Calculations on Li2SrSnS4 (I-42m) (at 1 GPa) with r²SCAN yield a static k value of 9.6.
Calculations on ReAsF (P-6m2) (at 0.5 GPa) with rev-vdW-DF2 yield an average DOS within approximately ±0.2 eV of the Fermi level of 0.726 states/eV per atom.
Calculations on L12 Rh3V with LDA yield an average DOS within approximately ±0.2 eV of the Fermi level of 0.595 states/eV per atom and a Fermi velocity averaged over the Fermi surface of 4.858 10⁵ m/s.
With LDA, we obtain for a two-dimensional structure of MoSSe an electron affinity of 4.01 eV.
With LAK, we obtain for rhombohedral KLaSTe (R3m) a computed smallest direct gap of 2.568 eV.
With r²SCAN, we obtain for YAl2 (Fd-3m) an atomic volume of 20.2 Å3/atom.
With r²SCAN, we obtain for BaCaTi2O6 (P4/mmm) (on the lattice of BaCaHf2O6) a computed energy gap of 1.85 eV.
With r²SCAN, we obtain for cubic Mn3Ni (Pm-3m) (remark: not the ground state) an average DOS within approximately ±0.2 eV of the Fermi level of 1.142 states/eV per atom, a spin polarisation in the vicinity of the Fermi level of 3.65 % and a highest spin magnetic moment among all atomic sites of 2.675 μ_B.
With GGA-PBEsol, we obtain for trigonal C3Ta2Zr (P-3m1) (remark: without LO-TO splitting) a highest Γ-point phonon frequency of 662 1/cm.
Calculations on hexagonal SbSe4V (P-6m2) (in the ferromagnetic phase) with SCAN yield a magnetization M of 0.17 μB per atom.
Calculations on L12 LaSn3 (Pm-3m) with PET-OMAD-S (machine-learned potential) yield a compression modulus of 58 GPa. Measurements on it find a bulk modulus of 51.5 GPa (295 K, from elastic constants of the neutron phonon dispersion).
Calculations on cubic FHSr (F-43m) with HSE06@PBE yield a computed energy gap of 5.86 eV.
With GGA-PBEsol, we obtain for trigonal Al2Cu (P-3m1) (uniaxial strain ε = +1.5% along [1-100]) an atomic volume of 14.5 Å3/atom. Measurements on unstrained Al2Cu (I4/mcm) find a volume of 14.96 Å³/atom (diffraction).
With r²SCAN, we obtain for cubic AsFSn (F-43m) (at p = 3 GPa) a computed energy gap of 0.00 eV.
With rev-vdW-DF2, we obtain for trigonal PtS5Se3W3 (P3m1) an atomic volume of 19.1 Å3/atom.
With LDA, we obtain for trigonal ordered Cs0.5Rb0.5Cl (P-3m1) ((0001)-plane biaxial strain: +1%) an E_strained − E_unstrained of 0.584 meV atom⁻¹ and a mean biaxial stress (tension positive) of 0.266 GPa.
Calculations on BC8 C with WC yield a compression modulus of 402 GPa. When C (diamond, Fd-3m) is measured, the bulk modulus is 442 GPa (isothermal).
With r²SCAN, we obtain for tetragonal AsBiFe2K (I4mm) ((100)-plane biaxial strain: +1.5%) a computed energy gap of 0.00 eV.
With rev-vdW-DF2, we obtain for rhombohedral PdTe (R-3m) an average DOS within approximately ±0.2 eV of the Fermi level of 0.533 states/eV per atom and a Fermi velocity averaged over the Fermi surface of 7.394 10⁵ m/s.
Calculations on trigonal ordered Ta0.5Nb0.5P (P3m1) with r²SCAN yield an atomic volume of 19.7 Å3/atom.
Calculations on monoclinic ordered Ge0.5Si0.5O2 (Cc) with r²SCAN yield a density ρ of 3.110 g cm⁻³, a mean NN distance of 1.632 Å, an a-axis length of 9.083 Å, a unit cell dimension b of 4.840 Å, a cell parameter along the c axis of 8.787 Å and a β (conventional cell) of 114.4 degrees.
Calculations on rhombohedral ordered Ti0.5Zr0.5Se2 (R-3m) (at p = 10 GPa) with HSEsol yield a computed energy gap of 0.00 eV.
With PBE+D3, we obtain for monoclinic ordered AuGa1.5Al0.5P3 (Cm) (remark: doubtful: it includes the strain energy of another functional's geometry) a formation energy of -0.21 eV per atom.
Calculations on a two-dimensional structure of ordered GeSe0.5Te0.5 (in-plane εxx = εyy = +6%) with GLLB-SC yield an electron effective mass m* of 0.31 m0.
With GGA-PBE, we obtain for monoclinic Cd2O7P2 (C2/m) (remark: without LO-TO splitting) a highest Γ-point phonon frequency of 1037 1/cm.
Calculations on rhombohedral Ag2AsO6Ta (R-3) with MACE-MPA-0 (machine-learned potential) (remark: without LO-TO splitting) yield a highest Γ-point phonon frequency of 761 1/cm.
Calculations on Mn2Ir3Cu3 (P-4m2) (at 15 GPa) with WC yield an average DOS within approximately ±0.2 eV of the Fermi level of 0.697 states/eV per atom, a spin polarisation in the vicinity of the Fermi level of 33.73 % and a highest spin magnetic moment among all atomic sites of 2.904 μ_B.
Calculations on NbSn3Se8 (P-6m2) with PBE+D3(BJ) yield an atomic volume of 23.4 Å3/atom.
Calculations on orthorhombic FeGeSi (Fmmm) with LDA (remark: doubtful: it includes the strain energy of another functional's geometry) yield a formation energy of -0.18 eV per atom.
Calculations on cubic I2Lu (Fm-3m) with GGA-PBE yield an atomic volume of 34.5 Å3/atom.
With LDA+SOC, we obtain for cubic AuNa (Fd-3m) an average DOS within approximately ±0.2 eV of the Fermi level of 0.321 states/eV per atom.
Calculations on trigonal Ge5Si (P3m1) (at p = 1.5 GPa) with PBE0 yield a computed smallest direct gap of 1.852 eV.